{"formula": "GaIn2P3", "sg": "No. 44", "case": "(0 1 0) surface plane, t_film = 18.2 Å", "xc": "DFT (PBEsol)", "calculated minimum direct band gap [eV]": 1.018}
{"formula": "SnPdTh", "sg": "No. 216", "case": "(1 1 0) surface plane, t_film = 14.2 Å", "xc": "HSE06 hybrid DFT", "calculated minimum direct band gap [eV]": 0.374}
{"formula": "orthorhombic BaI2", "case": "(0 0 1) surface plane, t_film = 21.7 Å", "xc": "DFT (PBE)", "calculated minimum direct band gap [eV]": 3.559}
{"formula": "ilmenite-type BiNaO3", "case": "(11-20) surface plane, t_film = 11.2 Å", "xc": "DFT (PBEsol)", "calculated minimum direct band gap [eV]": 0.924}
{"formula": "rhombohedral In2O3", "case": "(0001) surface plane, t_film = 9.7 Å", "expt.": "bulk In2O3 (Ia-3): band gap = 2.6 eV", "xc": "HSE06@PBE", "calculated minimum direct band gap [eV]": 2.812}
{"formula": "1T-HfS2", "sg": "P-3m1", "case": "sheet, 4 layers", "xc": "PBE+D3(BJ)", "calculated minimum direct band gap [eV]": 1.873}
{"formula": "ordered In0.75Ga0.25Se", "sg": "No. 6", "case": "atomically thin sheet, 2L", "xc": "HSE03", "calculated minimum direct band gap [eV]": 1.659}
{"formula": "ordered W0.5Mo0.5S2", "sg": "No. 8", "case": "atomically thin sheet, 2L", "expt.": "bulk W0.5Mo0.5S2 (alloy, P63/mmc): smallest direct gap = 1.92 eV (80 K, reflectance)", "xc": "HSE06@PBE", "calculated minimum direct band gap [eV]": 2.192}
{"formula": "2H-WTe2", "sg": "P63/mmc", "case": "sheet, 3 layers", "xc": "HSE06@PBE", "calculated minimum direct band gap [eV]": 1.579}
{"formula": "Sb2SeTe2", "sg": "No. 6", "case": "atomically thin sheet, 3L", "expt.": "bulk Sb2SeTe2 (alloy, R-3m): band gap = 0.24 eV (300 K, infrared transmission)", "xc": "PBE+D3(BJ)", "calculated minimum direct band gap [eV]": 0.239}
{"formula": "In3As2Sb", "sg": "No. 119", "case": "(1 0 0) surface plane, t_film = 8.8 Å", "xc": "r2SCAN meta-GGA", "calculated minimum direct band gap [eV]": 0.918}
{"formula": "ordered LiCl0.75Br0.25", "sg": "No. 12", "xc": "HSE06@PBE", "calculated minimum direct band gap [eV]": 6.835}
{"formula": "ZnTe", "sg": "F-43m", "case": "(110) surface, 10.9 Å film", "expt.": "bulk ZnTe (cubic, F-43m): band gap = 2.28 eV (300 K, direct)", "xc": "HSE06 hybrid DFT", "calculated minimum direct band gap [eV]": 2.498}
{"formula": "rocksalt CaSe", "sg": "No. 225", "case": "(1 1 0) surface plane, t_film = 10.5 Å", "expt.": "bulk CaSe (Fm-3m): smallest direct gap = 4.9 eV (at an unstated temperature)", "xc": "DFT (PBEsol)", "calculated minimum direct band gap [eV]": 1.613}
{"formula": "ordered Sb2Se1.5Te1.5", "sg": "No. 2", "case": "atomically thin sheet, 2L", "xc": "PBE+D3", "remark": "doubtful: the gap is so narrow that the bands may be crossed or inverted", "calculated minimum direct band gap [eV]": 0.107}
{"formula": "beta-H2CdO2", "case": "atomically thin sheet, 4L", "xc": "HSE06@PBE", "calculated minimum direct band gap [eV]": 3.511}
{"formula": "AlIn2As3", "sg": "No. 119", "xc": "HSEsol", "calculated minimum direct band gap [eV]": 0.984}
{"formula": "ordered NbAs0.5P0.5", "sg": "No. 44", "case": "(0 1 0) surface plane, t_film = 3.4 Å", "xc": "DFT (PBEsol)", "remark": "doubtful: the gap is so narrow that the bands may be crossed or inverted", "calculated minimum direct band gap [eV]": 0.067}
{"formula": "HfSnO4", "case": "(010) film, about 7 Å thick ({100} on the underlying tetragonal axes), with Se for the outermost O", "xc": "HSE06@PBE", "calculated minimum direct band gap [eV]": 1.758}
{"formula": "ordered GaTe0.5Se0.5", "sg": "No. 164", "case": "atomically thin sheet, 1-layer", "expt.": "GaTe0.5Se0.5 (alloy, monoclinic, C2/m): band gap = 1.8 eV (nanostructure, photoluminescence)", "xc": "HSE06@PBE", "calculated minimum direct band gap [eV]": 1.907}
{"formula": "red ZnP2", "case": "(0 0 1) surface plane, t_film = 9.2 Å", "expt.": "bulk ZnP2 (P43212): smallest direct gap = 2.46 eV (at an unstated temperature)", "xc": "DFT (PBEsol)", "calculated minimum direct band gap [eV]": 1.652}
{"formula": "TlI", "sg": "No. 63", "case": "atomically thin sheet, 2L", "expt.": "bulk TlI (Cmcm): band gap = 2.8 eV", "xc": "HSE06@PBE", "calculated minimum direct band gap [eV]": 2.933}
{"formula": "TeSe5", "sg": "No. 5", "case": "(1 0 0) surface plane, t_film = 10.5 Å", "xc": "DFT (PBEsol)", "calculated minimum direct band gap [eV]": 0.871}
{"formula": "ZrCdCSe", "sg": "No. 156", "case": "(11-20) surface plane, t_film = 6.0 Å", "xc": "PBE0@PBE", "calculated minimum direct band gap [eV]": 2.656}
{"formula": "Ga2InPAs2", "sg": "No. 156", "case": "(11-20) surface plane, t_film = 4.1 Å", "xc": "PBE0", "calculated minimum direct band gap [eV]": 3.152}
{"formula": "HfOS", "sg": "No. 198", "case": "(0 0 1) surface plane, t_film = 5.6 Å", "xc": "DFT-LDA", "calculated minimum direct band gap [eV]": 2.599}
{"formula": "Ga5Sb4Bi", "sg": "R3m", "case": "(11-20) surface, 4.4 Å film", "xc": "DFT (PBE)", "calculated minimum direct band gap [eV]": 1.225}
{"formula": "InBi2SbTe6", "sg": "No. 6", "case": "atomically thin sheet, 2L", "xc": "HSE06 hybrid DFT", "calculated minimum direct band gap [eV]": 0.838}
{"formula": "ordered Sc0.5Al0.5N", "sg": "No. 160", "case": "(11-20) surface plane, t_film = 8.2 Å", "xc": "HSE06 hybrid DFT", "calculated minimum direct band gap [eV]": 2.843}
{"formula": "LuLaO3", "case": "(11-20)-cut slab, ≈8-Å-thick layer with the outermost La substituted by Y, indices in the ordered crystal's lattice basis", "xc": "PBE0@PBE", "calculated minimum direct band gap [eV]": 5.180}
{"formula": "InAlN2", "sg": "I-42d", "case": "(110) surface, 8.4 Å film", "expt.": "Al0.5In0.5N (alloy, wurtzite, P63mc): optical gap = 2.56 eV (film, sputtered on sapphire, degenerate n-type 10^20-10^21 cm-3, Burstein-Moss shifted)", "xc": "PBE0@PBE", "calculated minimum direct band gap [eV]": 2.691}
{"formula": "GeSi5", "sg": "No. 44", "xc": "HSE06@PBE", "calculated minimum direct band gap [eV]": 1.643}